r²SCAN run on orthorhombic ordered Ga0.5Al0.5Sb0.25P0.25As0.5 (space group Aem2, no. 39), ε_biax = -3% in the (010) plane finished: volume = 22.7 Å³ per atom
GGA-PBEsol run on hexagonal Co3Ge2SiTa3 (space group P-6, no. 174) finished: volume = 13.5 Å³ per atom
GGA-PBE run on rhombohedral Ni2O6RuSc (space group R3, no. 146) (remark: not the ground state) finished: volume = 10.5 Å³ per atom
LDA run on molybdenum (Mo) finished: volume = 15.1 Å³ per atom [measured: volume = 15.58 Å³/atom (diffraction)]
r2SCAN+D3(BJ) run on AgInTe2 (space group I-42d) finished: volume = 33.5 Å³ per atom [measured: volume = 33.02 Å³/atom (diffraction)]
GGA-PBEsol run on rhombohedral CHf4N3 (space group R-3m, no. 166), +1% uniaxial strain parallel to [0001] finished: volume = 11.6 Å³ per atom
GGA-PBE run on orthorhombic CCoTa (space group Pmma, no. 51) finished: volume = 11.0 Å³ per atom
PBE+D3(BJ) run on trigonal ordered In0.25Ga0.5Al0.25Se (space group P3m1, no. 156), ε_biax = -1% in the (0001) plane finished: volume = 25.3 Å³ per atom
GGA-PBEsol run on trigonal C2HfSiTa2 (space group P-3m1, no. 164) finished: volume = 13.3 Å³ per atom
GGA-PBEsol run on tetragonal ordered Hf0.25Ti0.25Zr0.5O2 (space group P-42m, no. 111) finished: volume = 10.7 Å³ per atom
GGA-PBEsol run on triclinic GeO8Si2Zr (space group P-1, no. 2), at 12 GPa finished: volume = 8.9 Å³ per atom
GGA-PBE run on WVSi4 (space group P4/mmm) finished: volume = 13.3 Å³ per atom
rigid-ion Morse (force field) run on Sr2ZrO4 (space group Pbam), +0.5% biaxial strain in the (010) plane finished: volume = 15.5 Å³ per atom
SevenNet-l3i5 (machine-learned potential) run on hexagonal Al2O6PbZn (space group P-6m2, no. 187) finished: volume = 11.9 Å³ per atom
PET-OMat-S (machine-learned potential) run on hexagonal AgLaO2 (space group P-6m2, no. 187), ε_biax = -3% in the (0001) plane finished: volume = 17.7 Å³ per atom
PET-OMAD-S (machine-learned potential) run on trigonal ordered In0.5Ga0.5Sb (space group P3m1, no. 156) finished: volume = 31.5 Å³ per atom
PET-MAD-S 1.6 (machine-learned potential) run on tetragonal La2O4Zn (space group I4/mmm, no. 139) finished: volume = 13.7 Å³ per atom
SevenNet-0 (machine-learned potential) run on cubic GdTh (space group Pm-3m, no. 221) (remark: not the ground state) finished: volume = 31.9 Å³ per atom
GGA-PBE run on tetragonal Hf2Si7Tm2V4 (space group I4/mmm, no. 139) finished: volume = 16.2 Å³ per atom
LDA run on tetragonal Ag2CaGeO4 (space group I-42m, no. 121), +2.4% uniaxial strain parallel to [100] finished: volume = 14.6 Å³ per atom
GGA-PBEsol run on orthorhombic F4MnNi (space group Cmmm, no. 65) finished: volume = 11.8 Å³ per atom
SevenNet-l3i5 (machine-learned potential) run on hexagonal AlScSe3 (space group P63/mmc, no. 194) finished: volume = 24.3 Å³ per atom
PBE+U run on ScV3FeO8 (space group Cmc21) finished: volume = 11.5 Å³ per atom
GGA-PBE run on tetragonal Se5TaV (space group I4mm, no. 107) finished: volume = 37.7 Å³ per atom